orthorhombic SnBrCl (Pnma) was studied in r2SCAN+rVV10, where its maximum eigenvalue of the hole effective-mass tensor equals 2.997 m₀, its splitting between the top two valence bands at the VBM equals 0.00 eV and its limited density-of-states mass m_de for electrons equals 1.65 m₀.

Within r2SCAN+rVV10, triclinic PdSeIBr (P-1) is found to have a maximum eigenvalue of the hole effective-mass tensor of 2.903 m₀, a splitting between the top two valence bands at the VBM of 0.14 eV, a m*_max (electrons and holes, all directions) of 2.90 m₀ and a larger of the electron and hole density-of-states effective masses of 1.78 m₀.

Within r2SCAN+rVV10, Bi2S2IBr (Pmm2) is found to have a maximum eigenvalue of the hole effective-mass tensor of 1.55 m₀, a splitting between the top two valence bands at the VBM of 0.32 eV, a smallest vertical gap to the next band up among states near the conduction band edge of 0.00 eV, a minimum splitting between the top two valence bands near the VBM of 0.12 eV and an average in-plane electron effective mass of 0.15 m₀.

trigonal In2GaSbSe3 (P3m1) was studied in r2SCAN+rVV10 (remark: or more), where its maximum eigenvalue of the hole effective-mass tensor equals 50 m₀.

2H ε-GaSe was studied in DFT-r2SCAN, where its maximum eigenvalue of the hole effective-mass tensor equals 1.37 m₀, its splitting between the top two valence bands at the VBM equals 1.30 eV, its smallest vertical gap to the next band up among states near the conduction band edge equals 0.80 eV, its minimum splitting between the top two valence bands near the VBM equals 1.11 eV and its mean in-plane m_e* (r²SCAN) equals 0.14 m₀. Experiment gives it a hole mass of 1.1 m_e (epsilon (AB stacking), in the basal plane, 85 K, ARPES).

rhombohedral NaYZnSe3 (R3m) was studied in r2SCAN+rVV10, where its maximum eigenvalue of the hole effective-mass tensor equals 4.55 m₀, its splitting between the top two valence bands at the VBM equals 0.00 eV, its smallest vertical gap to the next band up among states near the conduction band edge equals 1.50 eV and its minimum splitting between the top two valence bands near the VBM equals 0.00 eV.

rhombohedral Rb2Sn2O3 (R-3m) was studied in r2SCAN+rVV10, where its maximum eigenvalue of the hole effective-mass tensor equals 0.36 m₀, its splitting between the top two valence bands at the VBM equals 2.30 eV, its smallest vertical gap to the next band up among states near the conduction band edge equals 0.00 eV, its minimum splitting between the top two valence bands near the VBM equals 2.20 eV and its averaged effective mass of the heavier carrier type (electron or hole) equals 0.45 m₀.

Within r2SCAN+rVV10, hexagonal KBaSb (P63/mmc) is found to have a maximum eigenvalue of the hole effective-mass tensor of 0.44 m₀, a splitting between the top two valence bands at the VBM of 1.36 eV, a smallest vertical gap to the next band up among states near the conduction band edge of 0.33 eV, a minimum splitting between the top two valence bands near the VBM of 1.22 eV, a magnitude of the exchange splitting of the conduction band edge of 0.00 eV and an energy separation between the VBM and the opposite-spin valence band edge of 0.00 eV.